Formula, Space group, System, lab value, Functional, Result
monoclinic GaAlO₃, Cm, (001)-plane biaxial strain: +0.8%, -, PBE, lattice constant a 12.28 Å; unit-cell parameter b 3.035 Å; cell parameter along the c axis 5.771 Å; density 4.603 g/cm³; average nearest-neighbor distance ⟨d_NN⟩ 1.847 Å; shortest Ga nearest-neighbour distance 1.839 Å
TaWS2Se2, P-6m2, +1.5% biaxial strain in the (0001) plane, -, r²SCAN+D3(BJ), lattice constant a 3.361 Å; cell parameter along the c axis 12.54 Å; density 7.939 g/cm³; average nearest-neighbor distance ⟨d_NN⟩ 2.509 Å; shortest W nearest-neighbour distance 2.542 Å; largest W–ligand distance in the first coordination shell 2.542 Å
orthorhombic ordered W₀.₅Mo₀.₅, Cmmm, (010)-plane biaxial strain: -0.75%, -, PBE, lattice constant a 3.143 Å; unit-cell parameter b 4.518 Å; cell parameter along the c axis 4.453 Å; density 14.70 g/cm³; average nearest-neighbor distance ⟨d_NN⟩ 2.725 Å; shortest W nearest-neighbour distance 2.725 Å
rhombohedral Hf₂Nb₂CrN₅, R3m, (0001)-plane biaxial strain: -3%, -, PBEsol, lattice constant a 3.017 Å; cell parameter along the c axis 38.38 Å; density 10.95 g/cm³; average nearest-neighbor distance ⟨d_NN⟩ 2.144 Å; shortest Hf nearest-neighbour distance 2.176 Å; largest Hf–ligand distance in the first coordination shell 2.182 Å
cubic silica (SiO₂), P2₁3, -, "a = 7.12 Å (high-cristobalite, high-temperature form); SiO2 (amorphous, fused quartz): density 2.2 g/cm³ (298 K)", PBE, lattice constant a 7.236 Å; density 2.107 g/cm³; average nearest-neighbor distance ⟨d_NN⟩ 1.620 Å; minimum Si–neighbor distance d_min 1.615 Å
tetragonal KYHf₂O₆, P4/mmm, -, -, PBE, lattice constant a 4.077 Å; cell parameter along the c axis 8.228 Å; density 7.053 g/cm³; average nearest-neighbor distance ⟨d_NN⟩ 2.201 Å
TiVO4, Pmc21, +2% biaxial strain in the (001) plane, -, PBE, lattice constant a 3.885 Å; unit-cell parameter b 8.972 Å; cell parameter along the c axis 5.817 Å; density 2.667 g/cm³; average nearest-neighbor distance ⟨d_NN⟩ 1.840 Å; shortest O nearest-neighbour distance 1.770 Å
rhombohedral TiCoNiSi₃, R3m, (0001)-plane biaxial strain: +1%, -, PBE, lattice constant a 3.879 Å; cell parameter along the c axis 19.36 Å; density 4.931 g/cm³; average nearest-neighbor distance ⟨d_NN⟩ 2.350 Å; shortest Ni nearest-neighbour distance 2.384 Å; largest Ni–ligand distance in the first coordination shell 2.519 Å
orthorhombic Dy₂Fe₂Zn, Fdd2, -, -, PBE, lattice constant a 9.220 Å; unit-cell parameter b 15.04 Å; cell parameter along the c axis 5.473 Å
trigonal SnSi₅C₆, P3m1, -, -, PBE, lattice constant a 3.177 Å; cell parameter along the c axis 15.68 Å; density 4.014 g/cm³; average nearest-neighbor distance ⟨d_NN⟩ 1.908 Å; shortest C nearest-neighbour distance 1.850 Å; largest C–ligand distance in the first coordination shell 2.060 Å
sellaite (magnesium fluoride), -, P = 2.5 GPa, "MgF2 (rutile, P42/mnm) at ambient pressure: a = 4.62, c = 3.05 Å; MgF2 (sellaite, P42/mnm) at ambient pressure: density 3.15 g/cm³ (given as specific gravity)", r2SCAN, lattice constant a 4.569 Å; cell parameter along the c axis 3.017 Å; density 3.285 g/cm³; average nearest-neighbor distance ⟨d_NN⟩ 1.955 Å; shortest Mg nearest-neighbour distance 1.955 Å; largest Mg–ligand distance in the first coordination shell 1.976 Å
hexagonal LaNi₄C, P6/mmm, -, -, PBE, lattice constant a 5.131 Å; cell parameter along the c axis 6.788 Å
monoclinic ordered Sn₀.₅Si₀.₅O₂, P2, -2% axial strain in the [010] direction, -, r2SCAN, lattice constant a 5.774 Å; unit-cell parameter b 5.158 Å; cell parameter along the c axis 8.413 Å; density 4.232 g/cm³; average nearest-neighbor distance ⟨d_NN⟩ 1.713 Å; shortest Si nearest-neighbour distance 1.616 Å
orthorhombic RuCoNiSi₆, Imm2, (001)-plane biaxial strain: -1%, -, PBE, lattice constant a 3.774 Å; unit-cell parameter b 5.539 Å; cell parameter along the c axis 11.71 Å; density 5.255 g/cm³; average nearest-neighbor distance ⟨d_NN⟩ 2.331 Å; shortest Si nearest-neighbour distance 2.314 Å
trigonal ordered MoS₁.₇₅Se₀.₂₅, P3m1, P = 3 GPa, -, PBE+D3(BJ), lattice constant a 3.137 Å; cell parameter along the c axis 23.57 Å; density 5.681 g/cm³; average nearest-neighbor distance ⟨d_NN⟩ 2.400 Å; shortest Mo nearest-neighbour distance 2.383 Å; largest Mo–ligand distance in the first coordination shell 2.506 Å
tetragonal ordered Hf₀.₈Zr₀.₂N, I4/m, (001)-plane biaxial strain: +0.8%, -, r2SCAN, lattice constant a 7.214 Å; cell parameter along the c axis 4.515 Å; density 12.37 g/cm³; average nearest-neighbor distance ⟨d_NN⟩ 2.250 Å; shortest N nearest-neighbour distance 2.249 Å; largest N–ligand distance in the first coordination shell 2.331 Å
tetragonal CuBiOTe, P4/nmm, -, "a = 4.04, c = 9.52 Å (powder)", PBEsol, lattice constant a 4.000 Å; cell parameter along the c axis 9.518 Å; density 9.075 g/cm³; average nearest-neighbor distance ⟨d_NN⟩ 2.486 Å
CdH2O2, P-3m1, +1.5% uniaxial strain along [11-20], "unstrained CdH2O2 (CdI2 type, P-3m1): a = 3.48, c = 4.67 Å; unstrained CdH2O2 (P-3m1): density 4.8 g/cm³ (298 K)", r²SCAN+rVV10, lattice constant a 3.507 Å; cell parameter along the c axis 4.534 Å; density 4.982 g/cm³; average nearest-neighbor distance ⟨d_NN⟩ 1.236 Å; shortest O nearest-neighbour distance 0.969 Å; largest O–ligand distance in the first coordination shell 0.969 Å
ZnSnO3, C2/m, at 1.5 GPa, -, PBE, lattice constant a 12.98 Å; unit-cell parameter b 3.268 Å; cell parameter along the c axis 6.138 Å; density 6.103 g/cm³; average nearest-neighbor distance ⟨d_NN⟩ 1.981 Å; shortest Sn nearest-neighbour distance 1.998 Å
AgIn2Sn2, Fmm2, at 1 GPa, -, PBEsol, lattice constant a 3.536 Å; unit-cell parameter b 5.281 Å; cell parameter along the c axis 25.27 Å; density 8.094 g/cm³; average nearest-neighbor distance ⟨d_NN⟩ 2.988 Å; shortest Ag nearest-neighbour distance 2.850 Å
clinopyroxene CaCoSi₂O₆, -, -, "a = 9.806, b = 8.952, c = 5.245 Å (powder X-ray diffraction, on the paper's own axes)", PBE+U, lattice constant a 9.926 Å; unit-cell parameter b 9.037 Å; cell parameter along the c axis 5.326 Å; lattice parameter β (conventional cell) 106.1 degrees
A15 V₃Ge, -, -, a = 4.768 Å (diffraction), r2SCAN, lattice constant a 4.740 Å; density 7.032 g/cm³; average nearest-neighbor distance ⟨d_NN⟩ 2.440 Å; shortest Ge nearest-neighbour distance 2.650 Å; largest Ge–ligand distance in the first coordination shell 2.650 Å
rhombohedral ordered Sn₀.₁₂₅Si₀.₃₇₅Ge₀.₅, R3m, (0001)-plane biaxial strain: -0.75%, -, PBE, lattice constant a 4.032 Å; cell parameter along the c axis 40.08 Å; density 4.358 g/cm³; average nearest-neighbor distance ⟨d_NN⟩ 2.443 Å; shortest Sn nearest-neighbour distance 2.568 Å; largest Sn–ligand distance in the first coordination shell 2.675 Å
tetragonal Bi₂VAsO₈, I4̄, -, -, PBE, lattice constant a 5.164 Å; cell parameter along the c axis 11.81 Å; density 7.085 g/cm³; average nearest-neighbor distance ⟨d_NN⟩ 1.857 Å; shortest V nearest-neighbour distance 1.745 Å; largest V–ligand distance in the first coordination shell 1.745 Å
trigonal AlBN₂, P3m1, (0001)-plane biaxial strain: +1.5%, -, r2SCAN, lattice constant a 2.884 Å; cell parameter along the c axis 18.60 Å; density 3.262 g/cm³; average nearest-neighbor distance ⟨d_NN⟩ 1.671 Å; shortest N nearest-neighbour distance 1.515 Å; largest N–ligand distance in the first coordination shell 1.887 Å
TiW2NbO8, Pmmm, +1% uniaxial strain along [010], -, r2SCAN, lattice constant a 2.813 Å; unit-cell parameter b 6.925 Å; cell parameter along the c axis 6.925 Å; density 7.834 g/cm³; average nearest-neighbor distance ⟨d_NN⟩ 1.989 Å; shortest W nearest-neighbour distance 1.967 Å
monoclinic In₇N₂P₃As₂, Cm, (010)-plane biaxial strain: -1%, -, PBEsol, lattice constant a 13.14 Å; unit-cell parameter b 4.048 Å; cell parameter along the c axis 11.82 Å; density 5.698 g/cm³; average nearest-neighbor distance ⟨d_NN⟩ 2.376 Å; shortest As nearest-neighbour distance 2.575 Å
LuNbSe4, -, "sheet, +0.75% uniaxial strain in its plane, at right angles to a shortest lattice vector", -, PBE, lattice constant a 3.702 Å; unit-cell parameter b 6.682 Å; average nearest-neighbor distance ⟨d_NN⟩ 2.638 Å; thickness between the outermost atoms 3.205 Å; shortest Se nearest-neighbour distance 2.596 Å; largest Se–ligand distance in the first coordination shell 2.802 Å
hexagonal ordered Co₂Si₀.₂₅Ge₀.₇₅, P6̄m2, P = 2.5 GPa, -, r2SCAN, lattice constant a 3.917 Å; cell parameter along the c axis 9.805 Å; density 9.143 g/cm³; average nearest-neighbor distance ⟨d_NN⟩ 2.314 Å; shortest Ge nearest-neighbour distance 2.262 Å; largest Ge–ligand distance in the first coordination shell 2.603 Å
tetragonal KScRu₂O₆, I4̄2m, -, -, PBEsol, lattice constant a 5.473 Å; cell parameter along the c axis 7.463 Å; density 5.678 g/cm³; average nearest-neighbor distance ⟨d_NN⟩ 2.026 Å
trigonal ordered HfS₁.₅Se₀.₅, P3m1, P = 4 GPa, -, PBE+D3(BJ), lattice constant a 3.570 Å; cell parameter along the c axis 11.12 Å; density 7.199 g/cm³; average nearest-neighbor distance ⟨d_NN⟩ 2.539 Å; shortest S nearest-neighbour distance 2.511 Å; largest S–ligand distance in the first coordination shell 2.526 Å
cubic CsKSiF₆, F4̄3m, -, -, PBEsol, lattice constant a 8.548 Å; density 3.341 g/cm³; average nearest-neighbor distance ⟨d_NN⟩ 2.009 Å; shortest F nearest-neighbour distance 1.712 Å; largest F–ligand distance in the first coordination shell 1.712 Å